Computed values

* CdSiCS (space group P3m1): RPBE atomic volume 16.5 Å³ per atom
* barium rhodium vanadium oxide (Ba3RhVO7) (space group I4mm, no. 107): PBEsol atomic volume 13.9 Å³ per atom
* Mg3Cd3Zn2O8 (space group Pmm2), -3% biaxial strain in the (001) plane: MACE-MPA-0 (machine-learned potential) atomic volume 11.0 Å³ per atom
* rock-salt zirconium mononitride (space group Fm-3m, no. 225): PBE atomic volume 12.1 Å³ per atom; vs expt.: volume = 11.99 Å³/atom (diffraction)
* PFeO3 (space group P4mm, no. 99), at 5 GPa: CHGNet 0.3.0 (machine-learned potential) (remark: doubtful: it relaxed to a cell whose proportions differ from the given one's by over 8%) atomic volume 10.7 Å³ per atom
* strontium iron aluminum oxide (SrFe2Al2O7) (space group C2/c, no. 15): PBE+U atomic volume 14.5 Å³ per atom
* Laves phase KBi2: r²SCAN atomic volume 36.2 Å³ per atom
* Ag4TiSe2S2 (space group P-42_1m, no. 113): SevenNet-0 (machine-learned potential) atomic volume 24.6 Å³ per atom
* indium(I) oxide (space group Pn-3m, no. 224): SevenNet-l3i5 (machine-learned potential) atomic volume 24.0 Å³ per atom
* Ag-Cu-Ni-Al compound AgCuNiAl (space group F-43m, no. 216): r²SCAN atomic volume 13.2 Å³ per atom
* ordered GaP0.5As0.25Sb0.25 (space group Cm, no. 8): PET-OMAD-S (machine-learned potential) atomic volume 22.6 Å³ per atom
* Ba2HfTiO6 (space group P4/mmm): PBEsol (remark: doubtful: the cells may differ in a second way, such as a distortion that only some of them made, so their differences needn't come from the stated change) atomic volume 13.5 Å³ per atom
* B2 TiOs: PBEsol atomic volume 14.3 Å³ per atom; vs expt.: volume = 14.61 Å³/atom (diffraction)
* calcium nitride bromide (space group R-3m, no. 166), +1.5% biaxial strain in the (0001) plane: PBEsol atomic volume 20.2 Å³ per atom
* Ti3Si (space group P42/n): r²SCAN atomic volume 16.2 Å³ per atom
* 3R-tungsten disulphide: optB88-vdW atomic volume 18.3 Å³ per atom; vs expt.: volume = 17.74 Å³/atom (diffraction)